Mg2LaTaO6 (R-3), -1% biaxial strain in the (0001) plane
functional: MACE-MPA-0 (machine-learned potential)
volume per atom: 13.0 Å³ per atom

ScCu2GaO4 (P-3m1)
functional: DFT-PBE
volume per atom: 12.2 Å³ per atom

Ca2AsH (P4/mmm)
functional: PET-OMAD-S (machine-learned potential)
volume per atom: 21.2 Å³ per atom

Nb6AsP5 (Cm), +1% uniaxial strain along [001]
functional: PET-MAD-S 1.6 (machine-learned potential)
volume per atom: 16.3 Å³ per atom

ScAlO3 (scandium aluminate) (I4/mcm)
functional: MACE-MPA-0+D3(BJ) (machine-learned potential)
volume per atom: 9.4 Å³ per atom
experimental value: ScAlO3 (Pnma): volume = 9.30 Å³/atom (293 K, diffraction)

ordered Hf0.25Zr0.25Ti0.5N (C2/m)
functional: SevenNet-l3i5 (machine-learned potential)
volume per atom: 10.8 Å³ per atom

β-tin nitride, +2% biaxial strain in the (11-20) plane
functional: DFT-PBE
volume per atom: 17.4 Å³ per atom

TiPdSi2 (Pmc21), +3% biaxial strain in the (001) plane
functional: DFT-PBEsol
volume per atom: 14.8 Å³ per atom

SbTe (Fm-3m)
functional: revTPSS
volume per atom: 30.7 Å³ per atom

ordered MnS0.5Se0.5 (P3m1)
functional: DFT-PBEsol
volume per atom: 23.0 Å³ per atom

Ba2MgB6O12 (R-3)
functional: DFT-PBE
volume per atom: 12.0 Å³ per atom
experimental value: volume = 11.57 Å³/atom (293 K, diffraction)

ordered In0.5AlGa0.5O3 (R3)
functional: DFT (LDA)
volume per atom: 9.5 Å³ per atom

WAs (I41md)
functional: revTPSS
volume per atom: 16.0 Å³ per atom

ordered Sn0.1Si0.9 (R3m)
functional: PET-OMAD-S (machine-learned potential)
volume per atom: 21.3 Å³ per atom

γ-TiCu (P4/nmm)
functional: DFT-PBEsol
volume per atom: 13.8 Å³ per atom
experimental value: volume = 14.22 Å³/atom (diffraction)

SnSi5Ge6 (Cm), +0.5% uniaxial strain along [010]
functional: DFT-PBEsol
volume per atom: 22.5 Å³ per atom